{"formula": "costibite (CoSbS)", "xc": "HSE06", "calculated least direct gap [eV]": 1.13, "expt.": "CoSbS (Pbca): band gap 0.69 eV (polycrystal, Arrhenius slope of the intrinsic resistivity above 700 K)"}
{"formula": "Na3Dy2B3O9", "sg": "C2", "xc": "HSE06", "remark": "4f levels left out", "calculated least direct gap [eV]": 5.85}
{"formula": "InTi2N", "sg": "R-3m", "xc": "r²SCAN", "density [g/cm³]": 6.46, "energy above competing phases [meV/atom]": 36, "states at Fermi level [per eV per atom]": 0.61, "expt.": "InTi2N (P63/mmc): density 6.54 g/cm³ (theoretical density from lattice parameters)"}
{"formula": "Ir2ThGe2", "sg": "P4/nmm", "xc": "isotropic Eliashberg theory in r²SCAN", "superconducting temperature by isotropic Eliashberg theory [K]": 5.1}
{"formula": "ordered In0.5Al0.5O", "sg": "I-42d", "xc": "a calculation of effective masses (r²SCAN on HSE06's structure, without spin-orbit coupling)", "hole mass in the lightest direction [mₑ]": 0.52, "hole mass in the heaviest direction [mₑ]": 2.72, "holes' distance to the next band at their edge [eV]": 1.52, "electrons' least distance to the next band, among the states near their edge [eV]": 1.11, "least vertical distance from the holes' band to the next, near its edge, in r2SCAN [eV]": 1.15}
{"formula": "LiSi7S", "sg": "P-3m1", "xc": "HSE06", "calculated band gap [eV]": 1.24}
{"formula": "Pb2Tl4TbK", "sg": "P4/mmm", "xc": "r²SCAN", "density [g/cm³]": 10.24, "states at Fermi level [per eV per atom]": 0.504}
{"formula": "Sc2MgO4", "sg": "Fd-3m", "xc": "r²SCAN", "static dielectric constant": 13.9}
{"formula": "HgCs2O2", "sg": "I4/mmm", "xc": "r²SCAN+rVV10", "largest Brillouin figure n⁷p²/ρv [10⁻⁹ m² s/kg]": 284, "change of the mean refractive index with pressure [10⁻³ per GPa]": 21.04, "largest stress-optic coefficient [per TPa]": 27.55, "largest acousto-optic figure of merit for longitudinal sound [10⁻¹⁵ s³/kg]": 31.44}
{"formula": "Al3Mn8B6", "sg": "Cmmm", "case": "ISPIN = 1", "xc": "r²SCAN", "bulk modulus [GPa]": 252}
{"formula": "ReNCl4", "sg": "I4", "xc": "r²SCAN+rVV10", "formation energy [eV per atom]": -0.65}
{"formula": "Mo2BiTlO8", "sg": "I222", "xc": "r²SCAN, averaged at 300 K", "mean hole mass [mₑ]": 0.94}
{"formula": "Y2O4", "sg": "C2/m", "xc": "HSE06", "calculated band gap [eV]": 3.77}
{"formula": "full-Heusler Pd2LiSi", "xc": "r²SCAN", "spin polarisation of the current, negative for the minority spin [%]": 0.0, "lowest plasma frequency of any direction [eV]": 7.73, "highest plasma frequency of any direction [eV]": 7.73, "resistivity times mean free path [10⁻¹⁶ Ω m²]": 7.4, "resistivity times mean free path, along the best axis [10⁻¹⁶ Ω m²]": 7.4, "resistivity times mean free path, along the worst axis [10⁻¹⁶ Ω m²]": 7.4}
{"formula": "WTiB4", "sg": "Immm", "xc": "r²SCAN", "density [g/cm³]": 8.89, "cohesive energy [eV/atom]": 6.89, "states at Fermi level [per eV per atom]": 0.305}
{"formula": "Bi5Ca2Sb", "sg": "P4/mmm", "xc": "r²SCAN", "width of the hyperbolic range of photon energy [eV]": 0.00, "chroma C*": 3, "lightness L*": 89, "redness a*": 2, "yellowness b*": 2, "least plasma energy over polarisations [eV]": 6.61}
{"formula": "Bi2PbO4", "sg": "R-3m", "xc": "PBE", "calculated band gap [eV]": 2.29}
{"formula": "Pd5InBr", "sg": "P4/mmm", "xc": "PBEsol", "density [g/cm³]": 10.05, "states at Fermi level [per eV per atom]": 0.79}
{"formula": "SrNiSn3", "sg": "I4mm", "xc": "r²SCAN", "formation energy [eV per atom]": -0.44}
{"formula": "AlGa2Ru2", "sg": "I4/mmm", "xc": "r²SCAN", "density [g/cm³]": 8.94, "energy above competing phases [meV/atom]": 54, "cohesive energy [eV/atom]": 4.87, "states at Fermi level [per eV per atom]": 0.34}
{"formula": "SrSi2", "sg": "P6/mmm", "xc": "r²SCAN, from the optical spectrum", "plasma energy of the free electrons [eV]": 5.90}
{"formula": "Sn2ZrSeS5", "sg": "P3m1", "case": "gap: HSE06, wavelength: 589, thickness: 500", "xc": "r²SCAN+rVV10", "calculated Kane energy of the transition across the least direct gap [eV]": 2.69}
{"formula": "GaPtBa", "sg": "P213", "xc": "r²SCAN", "calculated band gap [eV]": 0.00}
{"formula": "TaOF3", "sg": "Cmcm", "xc": "r²SCAN+rVV10", "remark": "without LO-TO splitting", "highest zone-center phonon frequency [cm⁻¹]": 987}
{"formula": "Cs2CeI6", "sg": "Fm-3m", "xc": "r²SCAN+rVV10", "largest Brillouin figure n⁷p²/ρv [10⁻⁹ m² s/kg]": 992, "change of the mean refractive index with pressure [10⁻³ per GPa]": 98.55, "largest stress-optic coefficient [per TPa]": 92.59, "largest acousto-optic figure of merit for longitudinal sound [10⁻¹⁵ s³/kg]": 356.24}
{"formula": "VLa2LiO6", "sg": "P21/c", "xc": "HSE06", "calculated band gap [eV]": 3.27}
{"formula": "CuKI4", "sg": "Cm", "xc": "r²SCAN+rVV10", "formation energy [eV per atom]": -0.53}
{"formula": "PtBa2K2", "sg": "R3m", "xc": "r²SCAN+rVV10", "formation energy [eV per atom]": -0.34}
{"formula": "Sc3As2S", "sg": "I4/mmm", "xc": "phonons alone in r²SCAN, at 300 K", "mean free path of electrons at 300 K in r2SCAN [nm]": 11.4}
{"formula": "Hg2BaLi5", "sg": "R-3m", "case": "wavelength: 555, thickness: 10", "xc": "r²SCAN, from the optical spectrum", "plasma energy of the free electrons [eV]": 4.08}
{"formula": "Sn3SeS2", "sg": "P21", "xc": "HSE06", "formation energy [eV per atom]": -0.41}
{"formula": "Ru3ScC", "sg": "Pm-3m", "case": "temperature: 1600", "xc": "PET-MAD, by classical dynamics at 300 K", "linear thermal expansion at 300 K in dynamics under a universal potential [10⁻⁶/K]": 8.4}